Computed values

Calculations on TiNi2Al3 (P-3m1) with r2SCAN meta-GGA yield an enthalpy of formation of -0.52 eV per atom. Calculations on infinite-layer SrCuO2 (ε_biax = -1.6% in the (001) plane) with PET-OMAD-S (machine-learned potential) yield a lowest Γ-point phonon frequency excluding acoustic modes (imaginary reported as negative) of 153.2 cm⁻¹. Calculations on ordered Cd0.2Zn0.8S0.4Te0.6 (R3m, rhombohedral) (ε_biax = +1.6% in the (10-10) plane) with Stillinger-Weber (force field) yield a strain energy Es of 4.762 meV per atom and an average in-plane stress (tensile positive) of 1.797 GPa. With r2SCAN meta-GGA, we obtain for Sc4RuIr3 (Im-3m, cubic) an enthalpy of formation of -1.05 eV per atom. Calculations on Hf2NbSb (P4/mmm) with DFT (PBEsol) yield an average volume per atom of 20.1 Å3/atom. With HSE06 hybrid DFT, we obtain for SnSi9 (Imm2) (on the lattice of GeSi9) a computed lowest direct bandgap of 0.770 eV. Calculations on ZrTa5C6 (P-3m1, trigonal) with DFT (PBEsol) yield an average volume per atom of 11.2 Å3/atom. With SCAN+rVV10, we obtain for Ga4PNSb2 (Amm2, orthorhombic) an electronic DOS in a window of about ±0.2 eV centered on the Fermi energy of 0.296 states/eV per atom. Calculations on double perovskite NaLa2TaO6 (ε_biax = -1.6% in the (010) plane) with r2SCAN meta-GGA yield a low-frequency dielectric constant of 24.4. With EV93, we obtain for ordered Cd0.5Hg0.5C2N2SeS (C2, monoclinic) an average electron effective mass of 1.58 m0. With r2SCAN meta-GGA, we obtain for HfPdZn2 (F-43m, cubic) (remark: without LO-TO splitting) a highest-frequency Γ mode without LO–TO splitting of 182 cm⁻¹. With DFT (PBEsol), we obtain for Zr3Bi2 (R-3m, rhombohedral) an average volume per atom of 24.9 Å3/atom. Calculations on TaAu (P4/mmm) with HSE06 hybrid DFT (remark: doubtful: it includes the strain energy of another functional's geometry) yield an enthalpy of formation of -0.02 eV per atom. Calculations on Fr2LuAgBr6 (Fm-3m, cubic) with r2SCAN+D3(BJ)-ATM yield an average electron effective mass of 0.28 m0. Calculations on Cs4Sn3PbSb4 (P3m1) (-1.6% biaxial strain in the (10-10) plane) with HSE06 hybrid DFT yield an average volume per atom of 41.2 Å3/atom. With r2SCAN+D3(BJ), we obtain for NbTe3Se8 (C2/m, monoclinic) an electronic DOS in a window of about ±0.4 eV centered on the Fermi energy of 0.383 states/eV per atom and a max. Γ phonon freq. (computed cell) of 224.5 cm⁻¹. Calculations on MnAu5 (P-62m, hexagonal) with DFT (PBEsol) yield an electronic DOS in a window of about ±0.2 eV centered on the Fermi energy of 0.435 states/eV per atom, a spin polarization P close to the Fermi level of -30.87 %, a polycrystalline shear modulus in the Voigt-Reuss-Hill approximation of 34.85 GPa, an aggregate Young's modulus Y (VRH) of 97.39 GPa, an elastic tensor component C11 of 209.1 GPa and an elastic tensor component C12 of 147.2 GPa. Calculations on ordered Rb0.5Li0.5TlBr0.5Cl1.5 (Pm, monoclinic) with LAK yield a harmonic average of the effective mass of holes over crystal directions of 1.644 m0. Calculations on NbHfTaC3 (Imm2, orthorhombic) with DFT-LDA yield an electronic DOS in a window of about ±0.2 eV centered on the Fermi energy of 0.289 states/eV per atom. Calculations on Pb2CoZnO2Se2 (P3m1) with r2SCAN meta-GGA (remark: not the ground state) yield a magnetization M of 0.38 μ_B/atom. With Stillinger-Weber (force field), we obtain for Hg5SSeTe3 (R3m) (+1% uniaxial strain along [0001]) a strain energy Es of 0.504 meV per atom and an applied uniaxial stress (σ > 0 for tension) of 0.529 GPa. Measurements on CdAs2 (I4122) find a formation enthalpy of -23.4 kJ/mol (by electromotive force measurements). Calculations on cadmium diarsenide (I4122, tetragonal) with DFT (PBEsol) yield an enthalpy of formation of -0.04 eV per atom. With r2SCAN meta-GGA, we obtain for Be2Sn2PAs3 (C2) (-1.5% biaxial strain in the (001) plane) a lowest Γ-point phonon frequency excluding acoustic modes (imaginary reported as negative) of 86.55 cm⁻¹. With r2SCAN+D3(BJ)-ATM, we obtain for ordered In0.2Ga0.8Sb0.4P0.6 (Cm, monoclinic) an average volume per atom of 24.2 Å3/atom.